Calculated properties

| Formula | Space group | Case | Theory | Remark | Result | expt. |
|---|---|---|---|---|---|---|
| cubic perovskite SrNbO3 | Pm-3m, cubic | - | r²SCAN | - | Poisson's ratio (Voigt–Reuss–Hill average) 0.296; longitudinal wave speed cL in a polycrystal 7.334 km/s; transverse elastic wave velocity in the polycrystal 3.949 km/s; θD from elastic constants 555.9 K | - |
| Al4P3As | P-4m2 | Ge substituting for Al (next to 2 As and 2 P), under +1.5% of biaxial strain in the (001) plane, 12.5% Ge | GGA-PBE | - | a 3.993 Å; c 11.01 Å; average of the 4 shortest interatomic distances from the doping site 2.498 Å; volume change per atom 0.366 % | - |
| cubic Mg-Li-Bi compound MgLiBi | F-43m, cubic | - | GGA-PBE | - | mean Fermi velocity ⟨vF⟩ 6.427 10⁵ m/s | - |
| trigonal ordered Cd0.5Zn0.5S0.5Se0.5 (11-20) surface | P3m1, trigonal | slab thickness = 8.2 Å | LDA | doubtful: it includes the strain energy of another functional's geometry | E_surf 0.3 J/m^2 | - |
| tetragonal Sr2HfSnO6 (strontium hafnium tin oxide) | I4/m, tetragonal | - | GGA-PBE | - | electron band mass 0.39 m_0 | - |
| orthorhombic ZrTa2C3 (zirconium tantalum carbide) | Pmmn, orthorhombic | neutral zirconium vacancy defect (Vac_{Zr}), 24-atom host supercell, chemical potentials taken from the elemental phases | PET-OMat-S (machine-learned potential) | - | ΔEf 5.8 eV | - |
| trigonal HfZr2S2Se4 | P3m1, trigonal | substitutional phosphorus on the selenium site (P_{Se}) (site 3 of 4), site fraction 1/16 | GGA-PBE | doubtful: it includes the strain energy of another functional's geometry | substitutional energy 2.2 eV | - |
| tetragonal Sr2ScVO6 (strontium scandium vanadium oxide) | I4/m, tetragonal | - | WC | - | calculated band gap 1.3 eV | - |
| vacancy-ordered double perovskite Rb2SnBr6 (111) surface | - | slab thickness = 18.4 Å | rSCAN | doubtful: it includes the strain energy of another functional's geometry | E_surf 0.1 J/m^2 | - |
| rhombohedral Ni-Fe compound NiFe | R-3m, rhombohedral | - | GGA-PBEsol | - | mean Fermi velocity ⟨vF⟩ 2.951 10⁵ m/s; max. atomic spin moment ms 2.449 Bohr magnetons | NiFe (alloy, Fm-3m): ordered moment = 2.6 μB (for Fe, neutron diffuse scattering) |
| tetragonal ordered Sn0.5Ge0.5Te (110) surface | P4/mmm, tetragonal | slab thickness = 12.2 Å | HSE | - | ionization potential (IP) 4.3 eV | - |
| hexagonal ordered Mo0.5W0.5S2 | P-6m2, hexagonal | neutral molybdenum interstitial (Mo_{i}), biaxial ε∥ = -1% on (0001), 24 atoms/cell | r²SCAN | doubtful | total magnetization of the cell 0.472 Bohr magnetons; max. atomic spin moment ms 0.313 Bohr magnetons | - |